Simulation summary

SevenNet-l3i5+D3(BJ) (machine-learned potential) gives YTaIBr7 in P1 a mean atomic volume of 33 Å^3/atom. DFT-PBEsol gives cubic barium zirconium oxide in Pm-3m (-2% uniaxial strain along [111]) a mean atomic volume of 15 Å^3/atom. Experimentally, unstrained BaZrO3 (Pm-3m) has a volume of 14.73 Å³/atom (diffraction). DFT (LDA) predicts that Sn3ZnO4 in P-1 has a mean atomic volume of 17 Å^3/atom. DFT (LDA) predicts that WCrSi4 in Cmmm (-0.8% biaxial strain in the (001) plane) has a mean atomic volume of 12 Å^3/atom. DFT-PBE gives wurtzite carborundum (at 5 GPa) a mean atomic volume of 10 Å^3/atom. In experiments on SiC (P63mc) at ambient pressure, the volume is 10.34 Å³/atom (diffraction). LAK predicts that fluorite-type nickel disilicide (+1.2% uniaxial strain along [001]) has a mean atomic volume of 13 Å^3/atom. As measured, unstrained NiSi2 (Fm-3m) has a volume of 13.17 Å³/atom (diffraction). DFT-PBEsol predicts that CoPd in Cmmm has a mean atomic volume of 13 Å^3/atom. GFN1-xTB (tight binding) predicts that NbMoSSe3 in P3m1 (+0.5% biaxial strain in the (0001) plane) (remark: doubtful: it relaxed to a cell whose proportions differ from the given one's by over 8%) has a mean atomic volume of 18 Å^3/atom. MACE-MPA-0+D3(BJ) (machine-learned potential) gives hexagonal trisodium antimonide a mean atomic volume of 27 Å^3/atom. As measured, it has a volume of 29.48 Å³/atom (diffraction). GFN1-xTB (tight binding) predicts that Co2NiSi6 in P-3m1 (-3.6% biaxial strain in the (0001) plane) has a mean atomic volume of 14 Å^3/atom. DFT-PBE predicts that palladium (-2% biaxial strain in the (110) plane) has a mean atomic volume of 15 Å^3/atom. Measurements on unstrained Pd (Fm-3m) find a volume of 14.75 Å³/atom (diffraction). DFT-PBE gives Sr3CrN3 in P6_3/m (at 5 GPa) a mean atomic volume of 18 Å^3/atom. DFT-PBE gives YCu4Al8 in I4/mmm (+1.5% uniaxial strain along [110]) a mean atomic volume of 16 Å^3/atom. DFT-PBEsol predicts that RuNbO4 in Cmmm has a mean atomic volume of 11 Å^3/atom. SevenNet-0 (machine-learned potential) gives CoPt2NiSi2 in R3m (remark: doubtful: it relaxed to a cell whose proportions differ from the given one's by over 8%) a mean atomic volume of 14 Å^3/atom. revPBE predicts that indium monophosphide has a mean atomic volume of 27 Å^3/atom. In the lab, it shows a volume of 25.41 Å³/atom (diffraction).